Sc2VIr5B2 (P4/mbm): calculated and measured properties

### Lattice constant a
| source | value | notes |
|---|---|---|
| DFT-r2SCAN | 9.362 Å | calculated |
| DFT-PBE | 9.291 Å | calculated |
| lab | 9.29 Å | X-ray diffraction |

### Lattice constant c
| source | value | notes |
|---|---|---|
| DFT-PBE | 3.16 Å | calculated |
| DFT-r2SCAN | 3.07 Å | calculated |
| lab | 3.116 Å | diffraction |

### Volume
| source | value | notes |
|---|---|---|
| DFT-r2SCAN | 13.45 Å³/atom | calculated |
| DFT-PBE | 13.62 Å³/atom | calculated |
| lab | 13.45 Å³/atom | diffraction |